DFT results

Within PBEsol+DMFT, Au5Mn (space group Cmmm, no. 65) (on the lattice of MnPd5) is found to have a max. long-lived d moment (PM state) of 3.715 μ_B and a max. d-shell μ_inst of 3.813 μ_B.
Within HSE12, K3Ta2BiO9 (space group P-3m1) is found to have a theoretical energy band gap of 3.57 eV.
Within HSE03, HfNbGe2 (space group Imm2) is found to have a N(E) within ~0.2 eV of E_F of 0.602 states/eV per atom and a mean Fermi velocity ⟨v_F⟩ of 3.033 10⁵ m/s.
PdLiKO2 (space group C2/m, no. 12) was studied in r2SCAN meta-GGA (remark: without LO-TO splitting), where its top zone-centre optical mode equals 580 cm⁻¹.
Ga3AlAsSb3 (space group Pmm2, no. 25) was studied in PET-OMAD-S (machine-learned potential), where its ΔE_f equals -0.17 eV per atom.
Within r2SCAN meta-GGA, WCs2O4 (space group I-42m, no. 121) (remark: without LO-TO splitting) is found to have a top zone-centre optical mode of 934 cm⁻¹.
Mn2Ta3 (space group R-3m, no. 166) was studied in OFR2, where its cell volume per atom equals 14.9 Å3/atom.
Within TASK, AlGa3P4 (space group Amm2) is found to have a theoretical energy band gap of 1.86 eV.
Within revTPSS, rock-salt ZrN (space group Fm-3m) (-1.2% uniaxial strain along [001]) is found to have a N(E) within ~0.2 eV of E_F of 0.327 states/eV per atom, a mean Fermi velocity ⟨v_F⟩ of 10.26 10⁵ m/s, an energy difference ΔE with respect to the unstrained lattice of 3.262 meV per atom and a uniaxial stress (tension positive) of -7.081 GPa.
Bi2Au2CaBa (space group P-3m1, no. 164) (on the lattice of BaCaAu2Sb2) was studied in DFT (PBEsol), where its lowest optical-branch frequency at the BZ center (negative for an imaginary mode) equals 28.60 cm⁻¹.
Pb5SrTe6 (space group C2/m, no. 12) was studied in PET-OMat-S (machine-learned potential), where its incompressibility equals 38 GPa.
Experimentally, unstrained Ta2O5 (Amm2) has a band gap of 4.0 eV (powder, diffuse reflectance). Ta2O5 (space group Cmmm, no. 65) (+5.4% shear strain between [100] and [010]) was studied in HSE06 hybrid DFT, where its theoretical E_g (direct) equals 4.455 eV.
CdAg2GeO4 (space group I-4, no. 82) was studied in BLYP (remark: doubtful: it includes the strain energy of another functional's geometry), where its ΔE_f equals -0.95 eV per atom.
Experimentally, unstrained TiO2 (phase not stated) has a static permittivity of 100 (same at 1 MHz). Within DFT (PBEsol), α-PbO2-type TiO2 (-1% biaxial strain in the (001) plane) is found to have a static dielectric constant of 66.5.
Within AFQMC, GeSi5C6 (space group Pmm2) is found to have a cohesive energy per atom of 6.317 eV per atom.
Within r2SCAN meta-GGA, GaAl3GeO8 (space group Cm, no. 8) is found to have a cell volume per atom of 10.2 Å3/atom.
InTaZr2 (space group P4/mmm, no. 123) was studied in PET-OMat-S (machine-learned potential), where its G_VRH equals 35.88 GPa, its modulus of elasticity (Hill average) equals 96.65 GPa, its elastic stiffness constant C11 equals 130.5 GPa, its elastic stiffness constant C12 equals 117.0 GPa, its elastic stiffness constant C13 equals 86.38 GPa and its elastic stiffness constant C33 equals 119.0 GPa.
Within HSE06 hybrid DFT, Nb2VSi2 (space group P4/mbm) is found to have a theoretical energy band gap of 0.00 eV.
Hf3TaC2N2 (space group P4/mmm) was studied in HSE06 hybrid DFT, where its cell volume per atom equals 11.6 Å3/atom.
Within r2SCAN meta-GGA, BiAlBa2O6 (space group R-3, no. 148) (on the lattice of Ba2ScBiO6) is found to have a theoretical energy band gap of 0.00 eV.
Within HSE06 hybrid DFT, WRu4Al3 (space group I4/mmm) (-0.75% uniaxial strain along [100]) (remark: without LO-TO splitting) is found to have a top zone-centre optical mode of 384 cm⁻¹.
Within HSE06 hybrid DFT, Au3La3SbP2H3 (space group R3, no. 146) is found to have a theoretical energy band gap of 0.56 eV.
Within DFT-LDA, Ga3B4P7 (space group I-4m2, no. 119) (at 3 GPa) is found to have a cell volume per atom of 14.3 Å3/atom.
Experimentally, unstrained ZnGaInO4 (R-3m) has a band gap of 3.27 eV (powder, optical gap). Within HSE06 hybrid DFT, ZnGaInO4 (space group R3m, no. 160) (-3% biaxial strain in the (11-20) plane, other dimensions held) is found to have a theoretical E_g (direct) of 3.242 eV.